DFT results

Q: What does r2SCAN give for Ba2Si3O8 (P2_1/c, monoclinic)?
A: The volume is 15.8 Å³/atom.
In experiments on it, the volume is 15.64 Å³/atom (diffraction).

Task: estimate the r²SCAN+rVV10 result for Bi8Te3 (R-3m, rhombohedral).
Answer: volume 35.0 Å³/atom

Q: What does r²SCAN+rVV10 give for a random alloy of HgSTe (Te fraction 0.619) (P3_221, trigonal)?
A: The volume is 28.5 Å³/atom.

Task: estimate the r2SCAN result for a random alloy of Ta0.722Cr0.278Si2 (P6_222, hexagonal).
Answer: volume 13.8 Å³/atom

Task: estimate the r²SCAN+rVV10 result for TaNbSe (P4/nmm).
Answer: volume 18.8 Å³/atom

Task: estimate the r2SCAN result for CaBi2O4 (C2/m, monoclinic).
Answer: volume 17.3 Å³/atom

Task: estimate the r²SCAN+rVV10 result for BaSr2Au (Cmcm, orthorhombic).
Answer: volume 42.7 Å³/atom

Q: What does r2SCAN give for CuAl3P2Se2 (P-4m2, tetragonal)?
A: The volume is 21.1 Å³/atom.

Task: estimate the r2SCAN result for Sc5HfN4 (C2/m, monoclinic).
Answer: volume 14.0 Å³/atom

Task: estimate the r2SCAN result for Ca3BN3 (P4/mmm).
Answer: volume 14.6 Å³/atom
Experiment gives it a volume of 14.78 Å³/atom (diffraction).

Q: What does r²SCAN+rVV10 give for Sb8Te9 (R-3m, rhombohedral)?
A: The volume is 32.5 Å³/atom.
In experiments on Sb8Te9 (R-3m), the volume is 31.85 Å³/atom (293 K, diffraction).

Q: What does r2SCAN give for Cu17In2 (R-3m, rhombohedral)?
A: The volume is 12.9 Å³/atom.

Task: estimate the r²SCAN+rVV10 result for HoBiI6 (C2, monoclinic).
Answer: volume 42.7 Å³/atom

Task: estimate the r2SCAN result for Hf2Ni5P3 (Cmc21).
Answer: volume 12.7 Å³/atom

Q: What does r²SCAN+rVV10 give for YBr2F (P6_3/mmc, hexagonal)?
A: The volume is 23.7 Å³/atom.

Q: What does r²SCAN+rVV10 give for Zr5Se8 (Cm, monoclinic)?
A: The volume is 23.6 Å³/atom.